[PBE] PtCu2(110) slab [#71], 10.9-Å-thick slab: vacuum work function = 5.12 eV
[PBEsol] GaAlS3(010) slab [#9], 6.4-Å-thick slab: conduction band minimum below the vacuum level = 3.85 eV
[PBE+D3(BJ)] TiSSe [#186], freestanding sheet, 5-layer stack: computed energy band gap = 0.00 eV
[vdW-DF-C09] FeB-type MnB(001) slab, 8.1-Å-thick slab (remark: doubtful: it includes the strain energy of another functional's geometry): surface energy = 4.07 J/m²
[PBEsol] Be3ZnSTeSe2 [Cm], (010) surface, 15.2 Å film: ionization potential (IP) = 5.75 eV
[PBE] hexagonal ZnTe(10-10) slab [#186], 15.1-Å-thick slab: ionization potential (IP) = 5.19 eV [experimental value: ZnTe (F-43m): ionisation energy = 5.79 eV]
[PBE+D3(BJ)] WTe2 [Pmn21], sheet, 1 layer: vacuum work function = 4.41 eV [experimental value: WTe2 (Pmn21): work function = 4.9 eV ((001) face, laser ARPES)]
[optB86b-vdW] MnCo(110) slab [#221], 6.0-Å-thick slab: vacuum work function = 4.92 eV
[PBE+U] MnOF [Pnma]: largest on-site spin moment = 3.853 μB
[PBE] PdNiGeSi(100) slab [#31], 7.0-Å-thick slab: vacuum work function = 4.52 eV
[HSE06] GaTe, sheet: computed widest band gap in the vicinity of the Fermi level = 2.234 eV, computed E_LUMO − E_HOMO = 2.234 eV
[PBEsol] Hf5C2N3(100) slab [#166], 5.6-Å-thick slab (remark: doubtful: it includes the strain energy of another functional's geometry): surface energy = 3.88 J/m²
[PBEsol] ZnSiN2 [#160]: unit-cell edge length a = 3.055 angstrom, c-axis length = 15.47 angstrom
[revTPSS] β-MoSi2 [P6222], Sn substituting for Mo, 1 in 9 (remark: doubtful: it includes the strain energy of another functional's geometry): substitution energy E_sub = 6.47 eV
[PBE] VCoNiSi3 [#160], neutral Co on the Si site (next to 3 Co and 1 Ni), 24 atoms per supercell, pure elements as reference (remark: doubtful: it includes the strain energy of another functional's geometry): formation energy = 1.85 eV
[rigid-ion Morse (force field)] ordered Mg0.25Zn0.75O [#221]: average volume per atom = 9.2 A^3/atom
[PBEsol] Li2HCl(11-20) slab [#166], 8.3-Å-thick slab: distance between the top and bottom atomic planes of the slab = 7.170 angstrom, shortest interatomic contact = 1.922 angstrom
[MACE-MPA-0 (machine-learned potential)] Ir3Pt [Pmmn], (010) surface, 7.7 Å film: surface energy = 2.60 J/m²
[PET-MAD-S 1.6 (machine-learned potential)] BAlN2(010) slab [#31], 10.1-Å-thick slab: surface energy = 6.06 J/m²
[LDA] In, (0001) thin film, roughly 14 Å in thickness, outermost In sites occupied by Al: average DOS within approximately ±0.2 eV of the Fermi level = 0.429 states/eV per atom
[PBEsol] InGaN2 [Pmn21], (100) surface, 6.7 Å film: conduction band minimum below the vacuum level = 4.63 eV
[r2SCAN+rVV10] MoAl5 [#167], neutral missing Al atom (next to 10 Al and 2 Mo), Mo-rich limit, 48-atom supercell (remark: doubtful): formation energy = 0.89 eV
[HSE06@PBE] ordered Cd0.5Zn0.5Cl2 [#12], freestanding sheet, 1 layer thick: computed minimum direct energy gap = 5.434 eV
[PBEsol] ordered GaAs0.75P0.25 [#215]: polycrystalline transverse sound velocity = 3.007 km s⁻¹, θD^el = 354.5 K
[PBE] TiGeSi [F222], Ga substituting for Ge, 1 in 12: average DOS within approximately ±0.4 eV of the Fermi level = 0.399 states/eV per atom
[PBE] Ni2AuAg(010) slab [#12], 8.3-Å-thick slab: mean NN distance = 2.548 angstrom, distance between the top and bottom atomic planes of the slab = 7.170 angstrom, shortest interatomic contact = 2.413 angstrom
[r2SCAN+D4] antifluorite Li2Se, As dopant on a Se site, sublattice concentration 1/16: net μ_spin per cell = 1 μB, largest on-site spin moment = 0.309 μB
[PBE] CaLi2 [#139]: average DOS within approximately ±0.2 eV of the Fermi level = 0.791 states/eV per atom, mean Fermi velocity ⟨vF⟩ = 5.143 10⁵ m/s
[PBEsol] TiVC2 [#123]: unit-cell edge length a = 2.975 angstrom, c-axis length = 4.189 angstrom
[PBE+D3(BJ)] Cd2ZnS2Se(100) slab [#44], 6.1-Å-thick slab: ionization potential (IP) = 5.80 eV
[PBEsol] In2SnSiO7 [Cm], (010) surface, 8.9 Å film: ionization potential (IP) = 7.05 eV
[CHGNet 0.3.0 (machine-learned potential)] TiGeO4 [#14]: average volume per atom = 10.2 A^3/atom